First-principles data

Crystal; Symmetry; Case; Theory; Remark; Result; lab value
2H-SiGe; -; at 6 GPa; ωB97X; -; theoretical minimum vertical band gap 5.704 eV; -
Mg1 N1 O1 Sc1; P4/mmm; at 12 GPa; r2SCAN; -; theoretical minimum vertical band gap 1.182 eV; -
In1 N6 Sc2 Y3; C2/m; -; HSE06; -; "theoretical minimum vertical band gap 1.702 eV; harmonic mean of the directional hole effective masses 0.469 m₀; modulus of rigidity (Hill average) 123.8 GPa; Hill Young's modulus EH 302.9 GPa; Poisson's ratio (Hill) 0.224; longitudinal sound velocity vl (polycrystalline) 7.723 km s⁻¹"; -
F4 La2 S2 Sr1; I4/mmm; -0.5% biaxial strain in the (001) plane; HSE06; -; "theoretical minimum vertical band gap 2.680 eV; elastic strain energy 0.440 meV atom⁻¹; direction-averaged in-plane stress σip (positive for tension) -0.784 GPa"; -
ZnCd2Se3; P3m1; -3% uniaxial strain along [0001]; HSE06; -; "theoretical minimum vertical band gap 1.628 eV; elastic strain energy 5.545 meV atom⁻¹; σ (uniaxial, tension positive) -2.143 GPa"; unstrained ZnCd2Se3 (alloy, P63mc): band gap 1.99 eV (295 K, photoluminescence)
Ag1 Au1 S2; C2/m; +2% uniaxial strain along [100], other dimensions held; HSE06+D3(BJ); doubtful; theoretical minimum vertical band gap 1.778 eV; -
AgC2N3 (silver dicyanamide); Pnma; -; HSE06; -; theoretical minimum vertical band gap 5.108 eV; -
Ca1 In1 P1; P3m1; -; WC; -; theoretical minimum vertical band gap 1.005 eV; -
Ag2 Sn1 Te4 Zn1; I-4; +0.75% biaxial strain in the (001) plane; HSEsol; -; "theoretical minimum vertical band gap 0.856 eV; elastic strain energy 0.527 meV atom⁻¹; direction-averaged in-plane stress σip (positive for tension) 0.360 GPa"; -
Cd2 Mg2 Se5 Zn1; Imm2; on the lattice of Mg2Cd2ZnS5; optB86b-vdW; -; theoretical minimum vertical band gap 1.731 eV; -
Be1 Te2 Zn1; P-4m2; -1.6% uniaxial strain along [110]; r2SCAN; -; theoretical minimum vertical band gap 2.436 eV; -
CsPbCl3 (cesium lead chloride); R-3c; on the lattice of CsPbBr3; LDA (VWN); -; theoretical minimum vertical band gap 2.355 eV; -